Calculated properties

RbBiF4 [#166] was studied in LDA, where its V/N equals 17.2 A^3/atom. Within SevenNet-0 (machine-learned potential), a sheet of AgCrP2Se6 (in-plane uniaxial ε = +1.2%, ⊥ shortest lattice translation) is found to have a strain energy Es of 0.371 meV atom⁻¹ and an in-plane uniaxial stress (+ tensile, − compressive) of 0.284 N/m. Within PBEsol, α-cristobalite-like carbon dioxide (-1.2% biaxial strain parallel to (001)) is found to have a static dielectric constant κ of 6.9. In experiments on unstrained CO2 (Pa-3), the static permittivity is 2.12 (polycrystal, 96% dense, time-domain reflectometry). Ca2PbTiO6 [#87] was studied in PBEsol, where its computed direct band gap equals 1.628 eV. Within PBEsol, TiHfCN [#160] is found to have a V/N of 10.8 A^3/atom. SnSi5 [#157] was studied in PBE, where its a equals 6.903 Å, its c lattice constant equals 6.595 Å, its density equals 3.162 g/cm³ and its mean NN distance equals 2.402 Å. Within LDA, GaVS2Se2 [#6] (+1.2% shear, axes [001] and [010]) is found to have a mean density of states in a window of roughly ±0.2 eV centred on EF of 0.513 states/eV per atom. YIn4N5 [#71] was studied in MACE-MPA-0+D3(BJ) (machine-learned potential), where its VRH shear modulus G equals 91.90 GPa and its Young's modulus (Voigt–Reuss–Hill average) equals 233.9 GPa. Within PBE, A15 V3Ir [Pm-3n] is found to have a frequency of the lowest Γ-point optical mode (negative values denote imaginary frequencies) of 132.6 cm^-1. Within LDA, GaBNP [P-6m2] (remark: without LO-TO splitting) is found to have a highest Γ-point phonon frequency of 987 cm^-1. Within MACE-MPA-0 (machine-learned potential), GaBAsSb [#160] is found to have a VRH shear modulus G of 11.32 GPa, a Young's modulus (Voigt–Reuss–Hill average) of 31.85 GPa, a C11 of 104.9 GPa, a C12 of 56.60 GPa, a C13 of 33.95 GPa and a C33 of 71.63 GPa. Within PBE, TaInAs [#5] is found to have a V/N of 20.1 A^3/atom. LiSbS2 [#141] was studied in r²SCAN, where its E_form equals -0.77 eV/atom. Within PBE, wurtzite boron phosphide (remark: without LO-TO splitting) is found to have a highest Γ-point phonon frequency of 797 cm^-1. In experiments on BP (zinc blende, F-43m), the highest zone-centre phonon is 794 cm⁻¹ (300 K, Raman scattering). hexagonal mercuric oxide (uniaxial [1-100] strain of -0.75%) was studied in MACE-MPA-0+D3(BJ) (machine-learned potential), where its V/N equals 16.8 A^3/atom. In experiments on unstrained HgO (Imm2), the volume is 16.13 Å³/atom (diffraction). HfCl3 (hafnium trichloride) [#193] (under 2 GPa) was studied in r2SCAN+D3(BJ), where its V/N equals 23.3 A^3/atom. Within WC+SOC, Cu3In [#221] (in the unit cell of Ag3In) is found to have a mean density of states in a window of roughly ±0.2 eV centred on EF of 0.355 states/eV per atom and a mean carrier speed at the Fermi energy of 10.54 10⁵ m/s. Within PBE, Pb2ZrTiO6 (PZT 50/50) [#99] (uniaxial [110] strain of -3%) is found to have a mean lateral strain ε_lat of 2.889 %. YAlO3 (yttrium orthoaluminate) [#12] was studied in PBEsol, where its computed band gap equals 3.92 eV. LiCuAg6O4 [#5] (+1% biaxial strain parallel to (010)) was studied in PBE, where its a equals 8.632 Å, its unit-cell edge length b equals 9.617 Å, its c lattice constant equals 5.903 Å, its density equals 7.262 g/cm³, its mean NN distance equals 2.107 Å and its minimum first-shell distance around O equals 2.041 Å. MnPd3B2C2 [#187] was studied in LDA, where its density equals 8.779 g/cm³, its mean NN distance equals 1.919 Å, its a equals 3.324 Å, its c lattice constant equals 8.300 Å and its average Pd-site bond length (6 nearest neighbors) equals 2.241 Å. Within PBEsol, KH2PO3Te [#8] (+2.4% strain along [010], no Poisson relaxation) is found to have a strain energy Es of 1.299 meV atom⁻¹ and an axial stress under uniaxial loading (tensile positive) of 1.317 GPa. Within PBEsol, a sheet of ZrSSe (in-plane strain: -0.8%, biaxial) is found to have a computed direct band gap of 1.173 eV. B5AlP4As2 [#8] was studied in PBEsol, where its E_form equals -0.18 eV/atom. GeS2 (germanium disulfide) [#72] was studied in r2SCAN+D3(BJ), where its frequency of the lowest Γ-point optical mode (negative values denote imaginary frequencies) equals 77.65 cm^-1. Within PBEsol, B6N3AsP2 [#8] (+2% biaxial strain parallel to (001)) is found to have a maximum first-shell B–neighbour separation r_max of 1.931 Å and an εzz (z normal to the (001) plane) of -0.385 %. Within r²SCAN, HgZnO2 [#156] is found to have an E_form of -0.88 eV/atom. SiSn [P63mc] (-0.5% biaxial strain in the (0001) plane) was studied in GFN1-xTB (tight binding), where its strain energy Es equals 0.462 meV atom⁻¹ and its average in-plane stress (tensile positive) equals -0.556 GPa. Ni3Sn4 [#12] (+1% biaxial strain parallel to (001)) was studied in PBEsol, where its mean density of states in a window of roughly ±0.2 eV centred on EF equals 0.462 states/eV per atom. Within PET-OMAD-S (machine-learned potential), Hg3ZnTe4 [#115] is found to have a C44 of 20.76 GPa, a Poisson's ratio (Hill) of 0.349, a longitudinal wave velocity of the polycrystalline aggregate of 2.873 km/s, a speed of sound (shear waves, polycrystal) of 1.384 km/s and an elastic-constant Debye temperature TD of 144.6 K. Within r²SCAN, TiCoGa5 [#123] is found to have a computed band gap of 0.00 eV. Within LDA (VWN), TiP (titanium phosphide) [#187] is found to have a mean density of states in a window of roughly ±0.4 eV centred on EF of 1.003 states/eV per atom, a spin polarization P close to the Fermi level of 0.25 % and a highest spin magnetic moment among all atomic sites of 0.266 Bohr magnetons.